{"formula": "half-Heusler YPtBi", "xc": "r2SCAN meta-GGA", "longitudinal speed of sound in a polycrystal [km/s]": 3.807, "transverse speed of sound in a polycrystal [km/s]": 2.051, "elastic Debye temperature [K]": 232.9, "experimental value": "Debye temperature 222 K (single crystal, calorimetric, relaxation calorimetry)"}
{"formula": "InGa₂Al₃P₆", "sg": "Pm, no. 6", "xc": "DFT (PBEsol)", "longitudinal speed of sound in a polycrystal [km/s]": 6.443, "transverse speed of sound in a polycrystal [km/s]": 3.617, "elastic Debye temperature [K]": 433.6}
{"formula": "Ba₂ZrPbO₆", "sg": "Fm3̄m, no. 225", "xc": "MACE-MPA-0+D3(BJ) (machine-learned potential)", "longitudinal speed of sound in a polycrystal [km/s]": 5.671, "transverse speed of sound in a polycrystal [km/s]": 3.136, "elastic Debye temperature [K]": 416.1}
{"formula": "cubic perovskite BaPbO₃", "xc": "MACE-MPA-0 (machine-learned potential)", "longitudinal speed of sound in a polycrystal [km/s]": 4.629, "transverse speed of sound in a polycrystal [km/s]": 2.621, "elastic Debye temperature [K]": 341.0, "experimental value": "BaPbO3 (phase not stated): Debye temperature 166 K (oxygen-deficient, n-type)"}
{"formula": "cubic perovskite BaFeO₃", "xc": "PET-OMat-S (machine-learned potential)", "longitudinal speed of sound in a polycrystal [km/s]": 5.989, "transverse speed of sound in a polycrystal [km/s]": 3.523, "elastic Debye temperature [K]": 493.6}
{"formula": "Cu3Au-type PdCu₃", "case": "on the lattice of AuCu3", "xc": "PET-MAD-S 1.6 (machine-learned potential)", "longitudinal speed of sound in a polycrystal [km/s]": 4.086, "transverse speed of sound in a polycrystal [km/s]": 2.170, "elastic Debye temperature [K]": 306.1, "experimental value": "unstrained PdCu3 (disordered fcc (A1), Fm-3m): Debye temperature 323 K (calorimetric)"}
{"formula": "Heusler MnCo₂Ge", "xc": "PET-OMat-S (machine-learned potential)", "longitudinal speed of sound in a polycrystal [km/s]": 6.089, "transverse speed of sound in a polycrystal [km/s]": 3.225, "elastic Debye temperature [K]": 471.4}
{"formula": "KZn2Ga", "sg": "F-43m", "xc": "DFT (PBEsol)", "remark": "doubtful: the cell is unstable against strain in DFT", "longitudinal speed of sound in a polycrystal [km/s]": 2.863, "transverse speed of sound in a polycrystal [km/s]": 1.216, "elastic Debye temperature [K]": 150.0}
{"formula": "Ni₂ZnPb", "sg": "Fm3̄m, no. 225", "xc": "PET-OMat-S (machine-learned potential)", "longitudinal speed of sound in a polycrystal [km/s]": 3.482, "transverse speed of sound in a polycrystal [km/s]": 1.216, "elastic Debye temperature [K]": 167.4}
{"formula": "TiWCu₄", "sg": "F4̄3m, no. 216", "xc": "PET-OMat-S (machine-learned potential)", "longitudinal speed of sound in a polycrystal [km/s]": 4.897, "transverse speed of sound in a polycrystal [km/s]": 2.471, "elastic Debye temperature [K]": 348.5}
{"formula": "ThPb₃", "sg": "Pm3̄m, no. 221", "xc": "SevenNet-0 (machine-learned potential)", "longitudinal speed of sound in a polycrystal [km/s]": 2.513, "transverse speed of sound in a polycrystal [km/s]": 0.942, "elastic Debye temperature [K]": 102.6}
{"formula": "B2 ZrRu", "sg": "Pm-3m", "xc": "PET-OMAD-S (machine-learned potential)", "longitudinal speed of sound in a polycrystal [km/s]": 5.500, "transverse speed of sound in a polycrystal [km/s]": 2.854, "elastic Debye temperature [K]": 371.0}
{"formula": "kappa-AlCo₃C", "case": "on the lattice of MgCo3C", "xc": "MACE-MPA-0 (machine-learned potential)", "longitudinal speed of sound in a polycrystal [km/s]": 6.676, "transverse speed of sound in a polycrystal [km/s]": 3.572, "elastic Debye temperature [K]": 538.6}
{"formula": "Lu₂Hf₂O₇ pyrochlore", "xc": "MACE-MPA-0 (machine-learned potential)", "longitudinal speed of sound in a polycrystal [km/s]": 5.848, "transverse speed of sound in a polycrystal [km/s]": 3.279, "elastic Debye temperature [K]": 465.7}
{"formula": "cubic ScN", "xc": "MACE-MPA-0 (machine-learned potential)", "longitudinal speed of sound in a polycrystal [km/s]": 9.839, "transverse speed of sound in a polycrystal [km/s]": 6.217, "elastic Debye temperature [K]": 901.9, "experimental value": "Debye temperature 721 K"}
{"formula": "Ca3AsBr3", "sg": "Pm-3m", "xc": "PET-MAD-S 1.6 (machine-learned potential)", "longitudinal speed of sound in a polycrystal [km/s]": 4.457, "transverse speed of sound in a polycrystal [km/s]": 2.678, "elastic Debye temperature [K]": 284.7}
{"formula": "bcc Fe", "sg": "Im-3m", "xc": "MEAM (force field)", "longitudinal speed of sound in a polycrystal [km/s]": 6.043, "transverse speed of sound in a polycrystal [km/s]": 3.304, "elastic Debye temperature [K]": 482.6, "experimental value": "longitudinal speed of sound 5920 m/s, or 5.92 km/s (acoustic wave velocities), transverse speed of sound 3225 m/s (polycrystal, soft iron), Debye temperature 470 K (α, bulk)"}
{"formula": "cuprite-type Ag₂O", "xc": "DFT (PBE)", "longitudinal speed of sound in a polycrystal [km/s]": 3.241, "transverse speed of sound in a polycrystal [km/s]": 0.495, "elastic Debye temperature [K]": 63.68, "experimental value": "Debye temperature 90 K"}
{"formula": "wurtzite SiGe", "sg": "P6₃mc, no. 186", "xc": "r2SCAN meta-GGA", "longitudinal speed of sound in a polycrystal [km/s]": 6.561, "transverse speed of sound in a polycrystal [km/s]": 3.997, "elastic Debye temperature [K]": 473.1}
{"formula": "TiN", "case": "at 9 GPa", "xc": "PET-OMAD-S (machine-learned potential)", "longitudinal speed of sound in a polycrystal [km/s]": 9.555, "transverse speed of sound in a polycrystal [km/s]": 5.466, "elastic Debye temperature [K]": 869.3, "experimental value": "TiN (B1, Fm-3m) at ambient pressure: Debye temperature 636 K (calorimetric, computed per mole of metal atoms, not per mole of all atoms, low-temperature specific heat); TiN (Fm-3m) at ambient pressure: longitudinal speed of sound 9.4 km/s (Brillouin scattering), transverse speed of sound 5.72 km/s (Brillouin scattering)"}
{"formula": "NiSnSe", "sg": "P213", "xc": "MACE-MPA-0 (machine-learned potential)", "longitudinal speed of sound in a polycrystal [km/s]": 4.311, "transverse speed of sound in a polycrystal [km/s]": 2.245, "elastic Debye temperature [K]": 280.7}
{"formula": "Ge-III", "xc": "DFT (PBE)", "longitudinal speed of sound in a polycrystal [km/s]": 4.383, "transverse speed of sound in a polycrystal [km/s]": 2.736, "elastic Debye temperature [K]": 322.5, "experimental value": "Ge (Fd-3m): longitudinal speed of sound 5.41 km/s, transverse speed of sound 3.26 km/s; Ge (diamond, Fd-3m): Debye temperature 370 K"}
{"formula": "half-Heusler HfCoBi", "sg": "F-43m", "xc": "MACE-MPA-0 (machine-learned potential)", "longitudinal speed of sound in a polycrystal [km/s]": 4.272, "transverse speed of sound in a polycrystal [km/s]": 2.301, "elastic Debye temperature [K]": 282.4}
{"formula": "rock-salt PbTe", "xc": "MS2", "longitudinal speed of sound in a polycrystal [km/s]": 3.102, "transverse speed of sound in a polycrystal [km/s]": 1.815, "elastic Debye temperature [K]": 186.2, "experimental value": "longitudinal speed of sound 2910 m/s (rock-salt, ultrasonic), transverse speed of sound 1600 m/s (NaCl type), Debye temperature 127 K (NaCl type, 298 K, diffraction, X-ray Debye-Waller factors)"}